[LAK] Pb2NbO8Se2Cl (space group P2_1, no. 4): lattice constant a = 8.705 angstrom, length of lattice vector b = 5.476 angstrom, cell parameter along the c axis = 10.893 angstrom, lattice angle β = 112.20 deg
[GGA-PBEsol] dipotassium dimolybdate (space group P-1, no. 2): volume = 15.8 Å³/atom [observed: volume = 15.79 Å³/atom (diffraction)]
[PBE0] AuTeI (space group P2_1/c, no. 14), after r2SCAN+rVV10 structural relaxation: theoretical bandgap energy = 2.00 eV [observed: optical gap = 0.9 eV (approximate value, spectral reflectance)]
[r2SCAN meta-GGA] cubic strontium difluoride: static dielectric constant ε_0 = 6.6 [observed: static permittivity = 6.2 (fluorite, 298 K)]
[PBE+U] PbFeO4B (space group Pnma, no. 62): local spin moment on Fe = 3.85 μ_B
[HSEsol] lithium azide (space group C2/m, no. 12): stiffness matrix element C33 = 151 GPa, stiffness matrix element C44 = 4.7 GPa, stiffness matrix element C66 = 20.8 GPa
[HSEsol] delafossite CuGaO2 (space group R-3m): volume = 10.7 Å³/atom [observed: volume = 11.32 Å³/atom (diffraction)]
[r2SCAN0] orthorhombic sulfate of potash (remark: the highest of several in any direction): ν_LO(Γ) = 1244 cm-1
[rVV10] T′-Nd2CuO4 (space group I4/mmm) (remark: 4f moments left out): net magnetic moment μ = 0.01 μB per atom
[r2SCAN+D4] marcasite iron ditelluride (space group Pnnm, no. 58): lattice constant a = 5.225 angstrom, length of lattice vector b = 6.222 angstrom, cell parameter along the c axis = 3.864 angstrom [observed: a = 5.26 Å (ε, oP6, on the paper's own axes)]
[RPA] brannerite-type magnesium metavanadate, r2SCAN-optimized structure: formation energy from the elements = -2.51 eV/atom [observed: formation enthalpy = -2200.5 kJ/mol, or -2.5341 eV/atom (298 K)]
[vdW-DF2] ilmenite-type magnesium metasilicate: rigidity modulus μ of the isotropic aggregate = 110 GPa, Young's modulus of a randomly oriented polycrystal = 275 GPa, isotropic Poisson's ratio = 0.244, stiffness matrix element C11 = 396 GPa, stiffness matrix element C12 = 130 GPa, stiffness matrix element C13 = 62.3 GPa [observed: shear modulus = 132 GPa (ilmenite, 298 K, Voigt-Reuss-Hill average), Poisson's ratio = 0.24 (akimotoite), C11 = 472 GPa (ilmenite structure, 298 K), C12 = 168 GPa (ilmenite, single crystal), C13 = 70 GPa (ilmenite, single crystal); MgSiO3 (phase not stated): Young's modulus = 90 GPa (ceramic)]
[RPA] B1 rubidium iodide, after r2SCAN+rVV10 structural relaxation: formation energy from the elements = -1.76 eV/atom [observed: formation enthalpy = -330 kJ/mol (298 K, thermochemical table)]
[r2SCANh] lanthanum tetraboride (space group P4/mbm, no. 127): volume = 11.2 Å³/atom [observed: volume = 11.21 Å³/atom (diffraction)]
[r2SCAN0] KBaB5O9 (space group P21/c), on the r2SCAN structure: theoretical minimum vertical gap between the valence and conduction bands = 7.82 eV
[vdW-DF2] CsSnI3 (space group Pnma) (remark: it relaxed far from the starting structure): lattice constant a = 9.276 angstrom, length of lattice vector b = 12.745 angstrom, cell parameter along the c axis = 8.591 angstrom [observed: a = 10.35, b = 4.763, c = 17.684 Å (300 K, X-ray diffraction, on the paper's own axes)]
[GGA-PBEsol] claudetite (diarsenic trioxide): volume = 15.7 Å³/atom [observed: volume = 16.25 Å³/atom (100 K, diffraction)]
[CAM-B3LYP] alpha-GeSe (space group Pnma), on the r2SCAN+rVV10 structure: theoretical minimum vertical gap between the valence and conduction bands = 3.84 eV [observed: smallest direct gap = 1.15 eV (single crystal, room-temperature absorption)]
[r2SCAN+rVV10] CaC2-type barium acetylide: formation energy from the elements = -0.08 eV/atom [observed: formation enthalpy = -18 kcal/mol (298 K)]
[RPBE] rock-salt VN (space group Fm-3m): lattice constant a = 4.153 angstrom [observed: a = 4.136 Å (NaCl type)]
[HSE06 hybrid DFT] AlHfAu2 (space group Fm-3m, no. 225): lattice constant a = 6.566 angstrom [observed: a = 6.55 Å (Cu2AlMn type, from two-phase alloy of this nominal composition, X-ray powder diffraction)]
[OFR2] half-Heusler BiPtLu (space group F-43m, no. 216): formation energy from the elements = -1.04 eV/atom
[rVV10] NaYbP2S6 (space group P-1): net magnetic moment μ = 0.10 μB per atom
[r2SCAN, corrected for spin-orbit coupling] MoSi2-type Al2Os: theoretical bandgap energy = 0.52 eV
[PBE0] double perovskite WCoBa2O6: lattice constant a = 8.106 angstrom [observed: a = 8.103 Å (diffraction)]
[rev-vdW-DF2] 3C-elemental silver: stiffness matrix element C33 = 125 GPa, stiffness matrix element C44 = 46.2 GPa, stiffness matrix element C66 = 46.2 GPa [observed: C44 = 46.1 GPa]
[SCAN] NaTl-type InLi: lattice constant a = 6.788 angstrom [observed: a = 6.786 Å (NaTl type, 300 K)]
[optB86b-vdW] Sn2ZnK2Se6 (space group P4/ncc, no. 130): lattice constant a = 8.155 angstrom, cell parameter along the c axis = 19.657 angstrom [observed: a = 8.151, c = 19.57 Å (293 K, diffraction)]
[an optimally tuned hybrid with spin-orbit coupling] WNa3O4Cl (space group P4/nmm, no. 129), r2SCAN-optimized structure: theoretical bandgap energy = 7.82 eV
[r2SCAN0] phenakite-type dilithium molybdate: T_D = 355 K
[HSE06 with spin-orbit coupling] Ba2ZrS4 (space group I4/mmm), on the r2SCAN+rVV10 structure: theoretical bandgap energy = 1.35 eV
[r2SCAN-L] Rh3Ce (space group Pm-3m, no. 221): net magnetic moment μ = 0.00 μB per atom